DFT (r2SCAN) predicts that Mg3Cd2S3Se2 (#160) has a hole effective mass m_h* harmonically averaged over directions of 0.518 m₀.

DFT (r2SCAN) gives hexagonal ZnTe (#186) (biaxially strained by +2.4% in the (0001) plane, cell otherwise fixed) an average nearest-neighbor distance of 2.677 Å, a shortest Zn–neighbor distance in the first coordination shell of 2.677 Å and a longest Zn–neighbour distance in the first coordination sphere of 2.694 Å.

DFT (r2SCAN) predicts that Cu3Au-type Pt3V ([111] axis strained uniaxially by -2%) has a calculated E_g of 0.0 eV.

hybrid DFT (HSE06) predicts that InHg2AgS4 (#121) has a m_e* of 0.10 m₀.

GW (G0W0 from r2SCAN) gives SbSI (#156) a calculated E_g of 2.1 eV. Measurements on SbSI (phase not stated) find a band gap of 2.0 eV (approximate value).

PET-OMAD-S (machine-learned potential) gives Sc2PBi (#194) (+1.5% isotropic strain within the (11-20) plane) a strain energy of 3.375 meV per atom and an average in-plane normal stress (+ tensile, − compressive) of 1.655 GPa.

DFT (r2SCAN) predicts that palmierite-type Nb2Ba3O8 (#166) (-1.6% isotropic strain within the (0001) plane) has an atomic volume of 17 Å3/atom. In experiments on unstrained Nb2Ba3O8 (R-3m), the volume is 17.29 Å³/atom (diffraction).

DFT-PBEsol predicts that TiCu3LiTe4 (#215) (+1.5% isotropic strain within the (111) plane) has a wavenumber of the lowest-lying optical phonon at the Brillouin zone centre (negative if imaginary) of 57.65 1/cm, a mean clamped-ion dielectric constant of 9.565 and a direction-averaged n(0) of 3.093.